DFT results

Crystal & Symmetry & System & Functional & Remark & Result & experimental value \\
\hline
MgO2 & Pa-3 & As substituting for Mg, 1 in 16 & HSE06 & doubtful: the run may have ended in a false, metastable or unconverged electronic or spin state & computed widest gap near the Fermi level 2.967 eV; computed gap between filled and empty levels 0.000 eV & MgO2 (Pa-3): optical gap = 4.41 eV (nanostructure, UV-Vis absorption) \\
Hf3ZrS7Te & Pm & - & r2SCAN & doubtful: the average over energy may be far from the value at the Fermi level itself, and can even change the other way & density of states within about 0.4 eV of the Fermi level 0.119 states/eV per atom & - \\
MgAg2Ga5 & Pbam & Zn replacing Ga (Zn_Ga) (site 2 of 3), 1 in 20 & PBEsol & - & lattice constant a 5.449 Å; lattice constant b 13.19 Å; lattice constant c 3.864 Å; mean distance from the doped site to its 12 nearest neighbours 2.884 Å; change in volume per atom -0.541 % & - \\
RuSnSe & - & (010)-cut slab, about 9 Å thick (on the ordered crystal's own axes), with S for the outermost Se & PBEsol & - & computed band gap 0.00 eV & - \\
NaRhF6 & Fm-3m & - & v2-sregTM & doubtful: the average over energy may be far from the value at the Fermi level itself, and can even change the other way & density of states within about 0.4 eV of the Fermi level 0.512 states/eV per atom & - \\
ScIn3S6 & R3 & Ti replacing In (Ti_In) (site 1 of 3), 1 in 12 & HSE06 & doubtful & computed widest gap near the Fermi level 1.660 eV; computed gap between filled and empty levels 1.660 eV & - \\
Ag2HgGeS3Se & Cm & In substituting for Hg, 1 in 4 & HSE06 & - & computed widest gap near the Fermi level 0.828 eV; computed gap between filled and empty levels 0.000 eV & - \\
CaScAuTe3 & P2_1/m & - & PBEsol & - & volume 26.3 Å³ per atom & - \\
SrCaPI & R3m & neutral P vacancy (V_P), 28-atom cell, from the pure elements & HSE06 & doubtful: it includes the strain energy of another functional's geometry & formation energy 4.27 eV & - \\
Bi3InO6 & R-3 & Se replacing O (Se_O) (4-fold site), 1 in 24 & r2SCAN & - & mean distance from the doped site to its 4 nearest neighbours 2.894 Å; change in volume per atom 3.261 % & - \\
(111) Hf2Rh6C surface & Fm-3m & 18.3 Å film & vdW-DF3-opt1 & - & work function 5.32 eV & - \\
Ta6NbCo6 & R-3m & (10-11) surface, 4.2 Å film & r2SCAN & doubtful & surface energy 3.03 J/m² & - \\
Ru3CoRh2Al6 & Cmmm & Ni replacing Co (Ni_Co), 1 in 4 & r2SCAN & - & lattice constant a 4.189 Å; lattice constant b 12.56 Å; lattice constant c 5.915 Å; mean distance from the doped site to its 8 nearest neighbours 2.586 Å; change in volume per atom 0.159 % & - \\
(100) BeCd3S4 surface & I-42m & 8.4 Å film & r2SCAN+rVV10 & - & ionization energy 6.32 eV & - \\
La2Ir6Zn & P-3m1 & - & PBEsol & - & computed band gap 0.00 eV & - \\
Pb2FeNbO6 & Amm2 & neutral O vacancy (V_O) (next to 2 Fe), 30-atom cell & PBEsol & not the ground state & density of states within about 0.4 eV of the Fermi level 0.288 states/eV per atom; spin polarisation near the Fermi level -62.19 %; largest spin moment on one atom 3.364 μB & - \\
LaIrGe & P63/mmc & (11-20) surface, 4.3 Å film & HISS & doubtful & work function 3.30 eV & - \\
(110) Mg2Rh surface & I4/mmm & 6.7 Å film & PBEsol & - & work function 4.05 eV & - \\
TaRh3 & R-3m & - & r2SCAN & - & formation energy -0.63 eV per atom & - \\
(110) MgRhNiIn surface & F-43m & 8.8 Å film & r2SCAN+rVV10 & - & work function 4.45 eV & - \\
BaHfS3 & Cmcm & neutral Hf interstitial, 30-atom cell, from the pure elements & rSCAN & doubtful: it includes the strain energy of another functional's geometry & formation energy -0.02 eV & - \\
(010) Ba2IrO3 surface & Immm & 8.0 Å film & HSE03 & - & work function 2.15 eV & - \\
Ba3ScTa2O9 & P-3m1 & neutral Ta vacancy (V_Ta), 30-atom cell, from the pure elements & r2SCAN & - & formation energy 12.41 eV & - \\
ordered Mg0.125Cd0.875S0.125Se0.875 & P3m1 & Ga replacing Cd (Ga_Cd) (site 6 of 7), 1 in 21 & HSE06 & - & computed gap between filled and empty levels 0.000 eV & - \\
scheelite HfGeO4 & - & Ru replacing Hf (Ru_Hf), 12.5% Ru & r2SCAN & doubtful: differences from other cells or methods may come from unequal k-meshes, smearings or other settings & largest spin moment on one atom 1.351 μB & - \\
(010) Sc2S3 surface & Fddd & 10.3 Å film & LDA & doubtful: it includes the strain energy of another functional's geometry & surface energy 0.69 J/m² & - \\
PdAu2In & P4/mmm & - & PBEsol & - & density of states within about 0.4 eV of the Fermi level 0.406 states/eV per atom & - \\
CsRhSe2 & P-3m1 & - & rev-vdW-DF2 & - & hole mass (harmonic mean over directions) 1.218 m_e & - \\
ordered Ga0.4Al0.6Sb0.2P0.8 & Cm & - & PBEsol & - & hole mass (harmonic mean over directions) 0.299 m_e; energy of mixing from Ga2Al3Sb5 and Ga2Al3P5 in the Cm structure 18.32 meV/atom & - \\
(100) Sc2NiIn2Sn4 surface & Cmmm & 8.5 Å film & PBEsol & - & surface energy 1.03 J/m² & - \\
(10-10) Sc6PtTe2 surface & P-62m & 6.7 Å film & HSE06 & - & work function 3.24 eV & - \\
WFeCo2 & P4/mmm & Ni replacing Fe (Ni_Fe), 1 in 8 & r2SCAN & - & lattice constant a 3.539 Å; lattice constant c 3.608 Å; mean distance from the doped site to its 12 nearest neighbours 2.527 Å; change in volume per atom 0.105 % & - \\